Computed values

orthorhombic In2O2ClBr [#25], under +2.25% shear between [100] and [001]; PBE+D3(BJ); static permittivity: 8.0
orthorhombic BaSrHf2O6 [#25], at 3 GPa; GGA-PBEsol; volume: 13.8 Å³/atom
tetragonal Cu2PbNP [#123], at 2 GPa; GGA-PBE; volume: 16.0 Å³/atom
monoclinic SnPtS2Te2 [#10], (001) in-plane biaxial strain of +1.5%; GGA-PBEsol; density of states within about 0.2 eV of the Fermi level: 0.224 states/eV per atom; energy relative to the unstrained cell: 2.218 meV/atom; mean in-plane stress, positive in tension: 1.092 GPa
triclinic GeSiS2Se2 [#1], ordering with P1 symmetry, 67% of pairs unlike; LDA; energy relative to the C2 order with 67% unlike pairs: 0.467 meV/atom
hexagonal Ni2Ga [#194]; revPBE; computed band gap: 0.00 eV
orthorhombic FeCoF4 [#65]; GGA-PBE; lattice constant a: 6.690 Å; lattice constant b: 6.787 Å; lattice constant c: 3.243 Å; density: 4.302 g/cm³; mean distance to the nearest neighbour: 2.024 Å; shortest distance from Fe to its first shell of neighbours: 2.008 Å
orthorhombic AlB5P6 [#38]; GFN1-xTB (tight binding); volume: 17.6 Å³/atom
orthorhombic WFe [#65], (001) in-plane biaxial strain of -2.4%; WC; net moment: 0.00 μB/atom
Dy2FeGe3 [P63/mmc]; GGA-PBE; energy of formation: -0.59 eV/atom
hexagonal AgIn3 [#187]; GGA-PBE; resistivity times mean free path, ρλ (in the basal plane): 9.377 10⁻¹⁶ Ω m²; resistivity times mean free path, ρλ (along c): 9.837 10⁻¹⁶ Ω m²
monoclinic VP2 [#12]; GGA-PBE; volume: 13.8 Å³/atom
orthorhombic FeCoPdMn [#47]; GGA-PBEsol; net moment: 2.15 μB/atom
orthorhombic MoO3 [#63], at 4 GPa; optB88-vdW; volume: 11.9 Å³/atom; vs experiment: MoO3 (Pnma) at ambient pressure: volume 12.68 Å³/atom (diffraction)
CsCl-type RuAl; LDA; density of states within about 0.2 eV of the Fermi level: 0.749 states/eV per atom; mean Fermi velocity: 5.836 10⁵ m/s; shear modulus (Hill average): 120.9 GPa; Young's modulus (Hill average): 309.0 GPa; elastic constant C11: 359.0 GPa; elastic constant C12: 168.3 GPa; vs experiment: shear modulus 106 GPa (polycrystal, experimental column of Table 8), Young's modulus 271 GPa (polycrystal, experimental column of Table 8)
orthorhombic PtGe2 [#64], in the NiGe2 lattice; revTPSS; density of states within about 0.4 eV of the Fermi level: 0.284 states/eV per atom
InGaN2 [P3m1], +2.4% biaxial strain in the (0001) plane; GGA-PBEsol (remark: doubtful: the gap is so narrow that the bands may be inverted); mean electron mass: 0.04 m_e
rhombohedral Hf2ZrNb2N5 [#160]; PET-OMAD-S (machine-learned potential); lowest optical phonon at the zone centre (negative if imaginary): 85.38 cm⁻¹
alpha-WO3 [#129], (100) in-plane biaxial strain of -1%; GGA-PBEsol; energy relative to the unstrained cell: 2.597 meV/atom; mean in-plane stress, positive in tension: -2.773 GPa
NbPO5 [P4/nmm]; GGA-PBEsol; lattice constant a: 6.445 Å; lattice constant c: 4.060 Å; density: 4.016 g/cm³; mean distance to the nearest neighbour: 1.603 Å
monoclinic Pb2Sn4Se3Te3 [#10], -3.6% biaxial strain in (001), no Poisson relaxation; LAK; energy relative to the unstrained cell: 26.22 meV/atom; mean in-plane stress, positive in tension: -3.819 GPa
TeSiO4 [Cmmm]; GGA-PBEsol; density: 5.547 g/cm³; mean distance to the nearest neighbour: 1.863 Å; lattice constant a: 6.664 Å; lattice constant b: 6.691 Å; lattice constant c: 2.950 Å; mean distance from the Si site to its 6 nearest neighbours: 1.832 Å
2H-SiC [P63mc]; GW (G₀W₀@PBEsol); computed band gap: 3.17 eV; vs experiment: band gap 3.3 eV (2H)
Cd4SSe3 [P4/mmm]; PET-OMat-S (machine-learned potential); volume: 23.1 Å³/atom